First-principles data

Crystal & Space group & Case & Functional & Remark & Result & observed \\
\hline
TaWSe$_4$ & - & 2D sheet, uniaxial ΔL/L$_0$ = +1% along the in-plane direction orthogonal to a shortest lattice vector & PW91 & - & electron work function 5.31 eV & - \\
Ga3As2Sb & I-4m2 & - & MS2 & - & calculated minimum direct band gap 0.420 eV & - \\
ordered W$_{0.5}$Mo$_{0.5}$S$_2$ & - & 2D sheet & PET-MAD-S 1.6+D3(BJ) (machine-learned potential) & - & mean 2D Young's modulus 132.4 N/m & - \\
4H-zinc sulfide & - & - & Stillinger-Weber (force field) & - & volume 19.7 A^3/atom & volume = 19.81 Å³/atom (4-layer polytype, diffraction) \\
ordered NbMoS$_{2.5}$Se$_{1.5}$ & - & 2D sheet, biaxial in-plane strain ε = +2% & PW91 & - & calculated VBM–CBM gap 0.00 eV & - \\
SiIn & Fm$\bar{3}$m & - & DFT-LDA & - & DOS near E$_F$ (about ±0.2 eV) 0.470 states/eV per atom; ⟨v$_F$⟩ 12.59 10⁵ m/s; total energy with respect to the I$\bar{4}$m2 structure 14.45 meV per atom & - \\
Mo$_4$GaCP$_2$ & P$\bar{3}$m1 & - & r²SCAN & - & calculated VBM–CBM gap 0.00 eV & - \\
ZrVN & Pmn21 & - & MACE-MPA-0 (machine-learned potential) & - & formation energy per atom -0.99 eV per atom & - \\
tetragonal TaRu & - & initially P4/mmm & GGA-PBEsol & - & DOS near E$_F$ (about ±0.2 eV) 0.985 states/eV per atom; ⟨v$_F$⟩ 4.978 10⁵ m/s & - \\
Mn$_7$FeNi$_8$ & Fmmm & - & GGA-PBE & - & unit cell dimension a 5.667 angstrom; unit-cell edge length b 11.36 angstrom; lattice parameter c 12.27 angstrom; density ρ 7.655 g cm⁻³; mean nearest-neighbour (NN) spacing 2.511 angstrom; minimum distance from Ni to its nearest neighbors 2.501 angstrom & - \\
MgPbO$_2$ & P4/nmm & - & SevenNet-l3i5 (machine-learned potential) & doubtful: it includes the strain energy of another functional's geometry & formation energy per atom -1.69 eV per atom & - \\
TiSe$_2$ (titanium diselenide) & - & 2D sheet, biaxial in-plane strain ε = +1.5% & GGA-PBEsol & - & electron work function 5.39 eV & - \\